Computed values

monoclinic RbK2TlBr4 [P2/m], (001)-plane biaxial strain: +1.2% by hybrid DFT (HSE06) -> theoretical band gap 4.66 eV
tetragonal SbTaO$_{4}$ [I4$_{1}$/a] by hybrid DFT (HSE06) -> lowest zone-centre optic mode frequency (negative when imaginary) -118.2 cm-1
tetragonal CdGa$_{2}$O$_{4}$ [P$\bar{4}$2m], -1.2% (001) biaxial strain by mBEEF -> E$_{strain}$ 2.073 meV atom⁻¹, mean in-plane stress (negative in compression) -1.193 GPa
RbY2InS4 [P-6m2] by PBEsol+SOC -> CBM effective mass 0.76 mₑ
GaSb [Fm-3m] by DFT (r2SCAN) -> density of states within about 0.2 eV of the Fermi energy 0.549 states/eV per atom, Fermi-surface average of v$_{F}$ 11.59 10⁵ m/s, total energy per atom referenced to the zinc-blende (B3) structure 298.8 meV atom⁻¹
tetragonal AuLiCuPSe$_{4}$ [I$\bar{4}$], uniaxially strained by +1.5% along [001] by DFT-PBEsol -> E$_{strain}$ 0.418 meV atom⁻¹, stress along the uniaxial loading direction (positive for tension) 0.422 GPa
tetragonal Cd$_{2}$SiS$_{4}$ [I$\bar{4}$2m] by hybrid DFT (HSE06) -> formation enthalpy -0.78 eV per atom
monoclinic Ba$_{4}$Tl$_{3}$InAs$_{4}$ [Cm] by DFT (r2SCAN) -> volume 34.1 Å3/atom
tetragonal MoAl [P4/nmm] by DFT-PBEsol -> density of states within about 0.2 eV of the Fermi energy 0.492 states/eV per atom, Fermi-surface average of v$_{F}$ 4.531 10⁵ m/s, arithmetic mean of the Voigt and Reuss shear moduli 105.1 GPa, Hill-averaged Young's modulus 263.2 GPa, elastic tensor component C$_{11}$ 302.1 GPa, elastic tensor component C$_{12}$ 101.3 GPa
cubic HfTiAl$_{4}$ [F$\bar{4}$3m] by DFT-PBEsol (remark: doubtful) -> electron-phonon mass enhancement parameter λ 0.073, electron mean free path (EMFP) at 300 K 23.51 nm
NbRu2 [I4/mmm] by DFT-PBEsol -> volume 14.9 Å3/atom
monoclinic MgSeS [Cm] by DFT (LDA) -> highest Γ-point phonon frequency of the simulation cell 397.0 cm-1
rhombohedral Mg$_{2}$YN [R$\bar{3}$m] by optB86b-vdW -> theoretical band gap 0.00 eV
tetragonal TaNi$_{6}$Sn [P4/mmm] by hybrid DFT (HSE06) -> lowest zone-centre optic mode frequency (negative when imaginary) 114.4 cm-1
cubic Mg$_{6}$NPAs$_{2}$ [Fm$\bar{3}$m] by DD-r2SCANH -> theoretical band gap 1.77 eV
orthorhombic W$_{2}$IrRh$_{5}$ [Amm2] by DFT-PBEsol -> bulk elastic modulus 332 GPa
HgSbP [Cm], -1.6% uniaxial strain along [010] by rVV10 -> theoretical band gap 0.00 eV
cubic Mg$_{3}$NBi [Pm$\bar{3}$m] by DFT (LDA) (remark: without LO-TO splitting) -> maximum zone-center phonon frequency (no LO-TO splitting) 437 cm-1
monoclinic Co$_{2}$Ni$_{4}$Pt$_{3}$ [C2/m] by PBEsol+SOC -> density of states within about 0.4 eV of the Fermi energy 1.265 states/eV per atom, maximum site-projected spin moment 1.897 Bohr magnetons, maximum absolute site-resolved orbital moment m$_{orb}$ 0.063 Bohr magnetons
tetragonal CuAlI$_{4}$ [I$\bar{4}$] by hybrid DFT (HSE06) (remark: doubtful) -> hole conductivity effective mass (directional harmonic mean) 1.396 mₑ
orthorhombic Al$_{4}$GaN$_{5}$ [Immm], -2.4% (001) biaxial strain by revPBE0+SOC -> theoretical band gap 5.49 eV
rutile VO2 [P42/mnm] by N12 -> volume 9.6 Å3/atom; vs measured: volume = 9.77 Å³/atom (diffraction)
MgZn2Te3 [Cmc21] by hybrid DFT (HSE06) -> theoretical band gap 2.70 eV
hexagonal YAu [P6$_{3}$/mmc] by hybrid DFT (HSE06) -> theoretical band gap 0.00 eV